{"compound": "Si7C3", "space_group": "R3m, #160", "system": "-1.5% biaxial strain parallel to (0001)", "method": "DFT-PBE", "volume per atom [Å^3/atom]": 13.2}
{"compound": "MoNb5C3N3", "space_group": "P3m1, #156", "system": "-0.75% biaxial strain parallel to (0001)", "method": "DFT-PBE", "volume per atom [Å^3/atom]": 10.7}
{"compound": "VW2HfN2", "space_group": "P4mm, #99", "system": "at a pressure of 6 GPa", "method": "DFT (LDA)", "volume per atom [Å^3/atom]": 11.5}
{"compound": "ZrAl2SrO6", "space_group": "R32, #155", "method": "DFT (r2SCAN)", "volume per atom [Å^3/atom]": 10.2}
{"compound": "Ru2ZrN3", "space_group": "I4/mmm, #139", "method": "DFT-PBEsol", "volume per atom [Å^3/atom]": 10.3}
{"compound": "ordered CdS0.5Se0.5", "space_group": "P3m1, #156", "method": "PET-OMAD-S (machine-learned potential)", "volume per atom [Å^3/atom]": 26.4}
{"compound": "ordered CuGa0.5Al0.5S2", "space_group": "I-4, #82", "system": "+0.75% biaxial strain parallel to (001)", "method": "DFT-PBE", "volume per atom [Å^3/atom]": 19.3}
{"compound": "Co2VTiSi2", "space_group": "Pmc2_1, #26", "system": "+2.4% [001] uniaxial strain", "method": "DFT-PBE", "volume per atom [Å^3/atom]": 12.7}
{"compound": "LuVFe5Al6", "space_group": "Imm2", "method": "DFT-PBE", "volume per atom [Å^3/atom]": 14.1}
{"compound": "HfTiO4", "space_group": "Cmmm", "method": "DFT (LDA)", "volume per atom [Å^3/atom]": 11.1}
{"compound": "Ta3WC4", "space_group": "C2/c", "method": "DFT (LDA)", "volume per atom [Å^3/atom]": 10.7}
{"compound": "NiPt5Ge3Si", "space_group": "Amm2, #38", "system": "-3% [100] uniaxial strain", "method": "DFT-PBEsol", "volume per atom [Å^3/atom]": 15.2}
{"compound": "ordered Ga0.25Al0.75Sb", "space_group": "Amm2, #38", "method": "rev-vdW-DF2", "volume per atom [Å^3/atom]": 30.2}
{"compound": "2H-WTe2", "space_group": "P6_3/mmc, #194", "method": "rev-vdW-DF2", "volume per atom [Å^3/atom]": 25.5}
{"compound": "AlCuO2", "space_group": "R3m, #160", "system": "at a pressure of 4.5 GPa", "method": "PBE+D3(BJ)", "volume per atom [Å^3/atom]": 9.4, "experiment": "AlCuO2 (R-3m) at ambient pressure: volume 10.04 Å³/atom (diffraction)"}
{"compound": "AlGaO3", "space_group": "R3c, #161", "system": "-3% biaxial strain parallel to (0001)", "method": "PBE+D3(BJ)", "volume per atom [Å^3/atom]": 8.8}
{"compound": "ordered CdS0.2Se0.8", "space_group": "R3m, #160", "method": "MACE-MPA-0 (machine-learned potential)", "volume per atom [Å^3/atom]": 29.4}
{"compound": "AlBAsSb", "space_group": "R3m, #160", "system": "+0.75% biaxial strain parallel to (0001)", "method": "DFT-PBE", "volume per atom [Å^3/atom]": 21.8}
{"compound": "InSb", "space_group": "Pmmn", "method": "MACE-MPA-0 (machine-learned potential)", "volume per atom [Å^3/atom]": 28.3, "experiment": "InSb (F-43m): volume 33.85 Å³/atom (diffraction)"}
{"compound": "Sc3Lu2N5", "space_group": "Immm, #71", "method": "PET-OMAD-S (machine-learned potential)", "volume per atom [Å^3/atom]": 11.8}
{"compound": "ZnPbSSe", "space_group": "R3m, #160", "method": "DFT-PBEsol", "volume per atom [Å^3/atom]": 27.7}
{"compound": "alpha-GeTe", "system": "at a pressure of 4 GPa", "method": "DFT (r2SCAN)", "volume per atom [Å^3/atom]": 25.2, "experiment": "GeTe (Fm-3m) at ambient pressure: volume 27.27 Å³/atom (diffraction)"}
{"compound": "Ga2Sc2YN5", "space_group": "R-3m, #166", "method": "DFT-PBEsol", "volume per atom [Å^3/atom]": 11.0}
{"compound": "ReWCr2Zr2", "space_group": "C2/m, #12", "method": "SevenNet-l3i5 (machine-learned potential)", "volume per atom [Å^3/atom]": 16.8}
{"compound": "δ3-MoN", "system": "-3% [0001] uniaxial strain", "method": "DFT-PBEsol", "volume per atom [Å^3/atom]": 9.7, "experiment": "unstrained MoN (P63mc): volume 10.01 Å³/atom (diffraction)"}
{"compound": "SrP2", "space_group": "I4/mmm, #139", "method": "DFT-PBE", "volume per atom [Å^3/atom]": 25.4}
{"compound": "Pb2SnNb3O9", "space_group": "P-3m1", "system": "-2% uniaxial strain along [11-20]", "method": "DFT-PBEsol", "volume per atom [Å^3/atom]": 13.1}
{"compound": "Ruddlesden-Popper Ba2ZrO4", "space_group": "I4/mmm", "method": "PET-OMAD-S+D3(BJ) (machine-learned potential)", "volume per atom [Å^3/atom]": 16.3, "experiment": "volume 17.16 Å³/atom (diffraction)"}
{"compound": "ordered Hf2In0.5Al0.5C", "space_group": "P-6m2, #187", "method": "DFT-PBEsol", "volume per atom [Å^3/atom]": 16.7}
{"compound": "rock-salt ZnS", "method": "DFT-PBEsol", "volume per atom [Å^3/atom]": 15.8, "experiment": "ZnS (16-layer polytype, P63mc): volume 19.78 Å³/atom (diffraction)"}
{"compound": "PbTaSe2", "space_group": "P-6m2, #187", "system": "-2% [11-20] uniaxial strain", "method": "DFT (LDA)", "volume per atom [Å^3/atom]": 22.9, "experiment": "unstrained PbTaSe2 (P-6m2): volume 23.96 Å³/atom (diffraction)"}
{"compound": "PtRu3", "space_group": "Pmm2, #25", "method": "DFT-PBEsol", "volume per atom [Å^3/atom]": 13.7}